Calculated properties

ordered Hf0.5Zr0.5TiAs (I4mm, No. 107), at 10 gigapascals by DFT (PBEsol) -> density of states within about 0.2 eV of the Fermi energy 0.477 states/eV per atom
1T-tantalum diselenide (P-3m1, No. 164), under uniaxial strain of +1.6% in the [11-20] direction by HSE06+D3(BJ) -> density of states within about 0.2 eV of the Fermi energy 0.395 states/eV per atom, average vF 6.775 10⁵ m/s, strain energy per atom 2.619 meV/atom, uniaxial stress (tension positive) 2.564 GPa
AuAg2Zn (I-4m2), on the lattice of AuCu2Zn by optB86b-vdW -> density of states within about 0.2 eV of the Fermi energy 0.256 states/eV per atom, average vF 12.71 10⁵ m/s
Zn3Ti (P63/mmc, No. 194) by BLYP -> density of states within about 0.2 eV of the Fermi energy 0.514 states/eV per atom
RhMo2 (Cmme, No. 67) by r2SCAN meta-GGA -> density of states within about 0.2 eV of the Fermi energy 0.715 states/eV per atom, isotropically averaged Drude plasma energy 6.121 eV, direction-averaged ρλ 8.195 10⁻¹⁶ Ω m²
InPt4Ba (F-43m, No. 216) by HSE06 hybrid DFT -> density of states within about 0.2 eV of the Fermi energy 0.263 states/eV per atom
MnHf4 (I4/m, No. 87), lattice fixed to that of Ta4Mn by r2SCAN+rVV10 -> density of states within about 0.2 eV of the Fermi energy 0.831 states/eV per atom
Cu2Te2S (C2/m), +3% biaxial strain in the (001) plane by optB86b-vdW -> density of states within about 0.2 eV of the Fermi energy 0.458 states/eV per atom
ZnCaSr (P4/nmm, No. 129) by DFT-LDA -> density of states within about 0.2 eV of the Fermi energy 1.222 states/eV per atom
Co4Si (I4/m, No. 87) by AM05 -> density of states within about 0.2 eV of the Fermi energy 1.333 states/eV per atom, spin polarization near the Fermi level -57.09 %, largest atomic spin magnetic moment 1.182 Bohr magnetons
Cu3IrMg2 (R-3m, No. 166) by r2SCAN meta-GGA -> density of states within about 0.2 eV of the Fermi energy 0.413 states/eV per atom, isotropically averaged Drude plasma energy 4.712 eV, ωp (basal plane) 4.868 eV, ħω_p,c 4.382 eV, direction-averaged ρλ 12.23 10⁻¹⁶ Ω m², ab-plane ρ × λ 11.53 10⁻¹⁶ Ω m²
ordered Sn0.5Ge0.5 (Pmna, No. 53), under uniaxial strain of +2% in the [010] direction, other dimensions fixed by DFT (PBEsol) -> density of states within about 0.2 eV of the Fermi energy 0.112 states/eV per atom, strain energy per atom 3.231 meV/atom, uniaxial stress (tension positive) 1.842 GPa
Al6ScY (P-6m2, No. 187) by DFT-LDA -> density of states within about 0.2 eV of the Fermi energy 0.384 states/eV per atom
1T-platinum diselenide (P-3m1, No. 164), under uniaxial strain of +1% in the [11-20] direction by DFT-LDA (remark: doubtful: it relaxed to a cell whose proportions differ from the given one's by over 8%) -> density of states within about 0.2 eV of the Fermi energy 0.276 states/eV per atom, average vF 4.757 10⁵ m/s, strain energy per atom 0.880 meV/atom, uniaxial stress (tension positive) 1.474 GPa
Fe3Si (Fm-3m), -3.6% uniaxial strain along [110] by DFT (PBEsol) -> density of states within about 0.2 eV of the Fermi energy 0.974 states/eV per atom, average vF 1.958 10⁵ m/s, spin polarization near the Fermi level 24.36 %, largest atomic spin magnetic moment 2.444 Bohr magnetons, strain energy per atom 13.48 meV/atom, uniaxial stress (tension positive) -10.65 GPa [experiment: unstrained Fe3Si (Fm-3m): ordered moment 2.4 μB (for Fe)]
Mg2Ga (P-62m) by r2SCAN meta-GGA -> density of states within about 0.2 eV of the Fermi energy 0.269 states/eV per atom
SnNi4Lu (Cmmm, No. 65) by DFT-LDA -> density of states within about 0.2 eV of the Fermi energy 0.740 states/eV per atom
SrMgInZn (R3m) by WC -> density of states within about 0.2 eV of the Fermi energy 0.568 states/eV per atom, average vF 5.048 10⁵ m/s
PtCu (P4/nmm, No. 129) by r2SCAN meta-GGA -> density of states within about 0.2 eV of the Fermi energy 0.717 states/eV per atom, average vF 4.778 10⁵ m/s
PdRuSc2 (P4/mmm, No. 123), lattice fixed to that of Sc2RuNi by HSE06 hybrid DFT -> density of states within about 0.2 eV of the Fermi energy 0.208 states/eV per atom
La2BaO2 (I4/mmm, No. 139) by r2SCAN-L (remark: doubtful: the cell isn't fully relaxed) -> density of states within about 0.2 eV of the Fermi energy 0.969 states/eV per atom
niobium disulfide (R-3m, No. 166) by rVV10 -> density of states within about 0.2 eV of the Fermi energy 0.660 states/eV per atom, average vF 4.049 10⁵ m/s
Pd3AuW2 (Pmm2, No. 25), under uniaxial strain of +1.6% in the [001] direction by r2SCAN meta-GGA -> density of states within about 0.2 eV of the Fermi energy 0.512 states/eV per atom, strain energy per atom 3.596 meV/atom, uniaxial stress (tension positive) 4.607 GPa
YFe2GeSi (I4mm), +0.75% biaxial strain in the (001) plane by r2SCAN+SOC -> density of states within about 0.2 eV of the Fermi energy 0.575 states/eV per atom
Hf3TaO (Pm-3m), +4.5% uniaxial strain along [110] by DFT (PBEsol) -> density of states within about 0.2 eV of the Fermi energy 0.611 states/eV per atom, strain energy per atom 21.08 meV/atom, uniaxial stress (tension positive) 8.451 GPa
Ga2Ni4TiY (P-6m2, No. 187) by r2SCAN+rVV10 -> density of states within about 0.2 eV of the Fermi energy 0.693 states/eV per atom
ditungsten boride (I4/mcm, No. 140), ε_biax = -0.75% in the (110) plane by DFT (PBEsol) -> density of states within about 0.2 eV of the Fermi energy 0.569 states/eV per atom, strain energy per atom 2.651 meV/atom, avg. in-plane stress (+ = tension) -4.920 GPa
HfNi3 (Pm-3m) by revTPSS (remark: doubtful: the average over energy may be far from the value at the Fermi level itself, and can even change the other way) -> density of states within about 0.2 eV of the Fermi energy 0.499 states/eV per atom
NbTi3C2N2 (Cmmm, No. 65) by DFT (PBEsol) -> density of states within about 0.2 eV of the Fermi energy 0.361 states/eV per atom, G_VRH 208.8 GPa, VRH-averaged elastic modulus E 507.0 GPa, Voigt-Reuss-Hill Poisson ratio ν_VRH 0.214, longitudinal wave velocity of the polycrystalline aggregate 9.739 km/s, shear sound speed (polycrystalline) 5.874 km/s
NaCl-type indium phosphide by WC -> density of states within about 0.2 eV of the Fermi energy 0.532 states/eV per atom, average vF 7.497 10⁵ m/s, isotropically averaged Drude plasma energy 6.768 eV, direction-averaged ρλ 9.451 10⁻¹⁶ Ω m²
Ag3CaB (P-6m2, No. 187), lattice fixed to that of CaPt3B by vdW-DF-C09 -> density of states within about 0.2 eV of the Fermi energy 0.404 states/eV per atom
inverse Heusler CoTi2Si, lattice fixed to that of Ti2CoGa by WC -> density of states within about 0.2 eV of the Fermi energy 0.341 states/eV per atom, average vF 1.289 10⁵ m/s, spin polarization near the Fermi level 58.84 %, largest atomic spin magnetic moment 1.301 Bohr magnetons